Computed values

[B3LYP] kyawthuite (BiSbO4): mean atomic volume = 14 Å3/atom [experiment: volume 12.86 Å³/atom (293 K, diffraction)]
[r2SCAN] CsCl-type AgY: mean atomic volume = 24 Å3/atom [experiment: volume 23.52 Å³/atom (diffraction)]